We ran DFT-PBEsol on rhombohedral ZnInAsSe (R3m) (+4.5% biaxial strain in the (0001) plane) and found that its cell volume per atom is 27.1 A^3/atom.
We ran rev-vdW-DF2 on rutile TaO2 (P42/mnm) and found that its cell volume per atom is 11.7 A^3/atom. In experiments on TaO2 (I41/a), the volume is 11.31 Å³/atom (diffraction).
We ran DFT-PBEsol on Pb2YNbO6 (C2/m) and found that its cell volume per atom is 14.2 A^3/atom.
When MnAl2Ge (Cmcm) (spins alternating (100) planes) is calculated with MS1, the cell volume per atom is 14.8 A^3/atom.
We ran DFT (LDA) on hexagonal LuIrAl (P-62m) and found that its cell volume per atom is 17.5 A^3/atom.
We ran rev-vdW-DF2 on orthorhombic CN6O (Pnma) (+2.25% biaxial strain in the (001) plane) (remark: doubtful: the pseudopotential, basis or grid may have caused an error) and found that its cell volume per atom is 13.7 A^3/atom. As measured, unstrained CN6O (Pnma) has a volume of 13.58 Å³/atom (150 K, diffraction).
We ran DFT-r2SCAN on tetragonal Ag3CuS2 (I41/a) and found that its cell volume per atom is 19.2 A^3/atom. Measurements on Ag3CuS2 (I41/amd) find a volume of 18.41 Å³/atom (diffraction).
We ran DFT-HSE06 on LiZrIrSi (F-43m) and found that its cell volume per atom is 14.6 A^3/atom.
We ran MEAM (force field) on Cr (Im-3m) (+0.5% biaxial strain in the (001) plane) and found that its cell volume per atom is 12.0 A^3/atom. When unstrained Cr (Im-3m) is measured, the volume is 11.99 Å³/atom (diffraction).
We ran MACE-MPA-0 (machine-learned potential) on Ag3AsO4 (R3c) (+1% uniaxial strain along [11-20]) and found that its cell volume per atom is 15.5 A^3/atom. Measurements on unstrained Ag3AsO4 (P-43n) find a volume of 14.31 Å³/atom (diffraction).
When rhombohedral Te2Se (R3m) (+2.4% biaxial strain in the (0001) plane) is calculated with HSE06+D3, the cell volume per atom is 31.6 A^3/atom.
When Ir2Co3PtAl2 (Pmmm) (-1% biaxial strain in the (001) plane) is calculated with DFT-PBEsol, the cell volume per atom is 12.6 A^3/atom.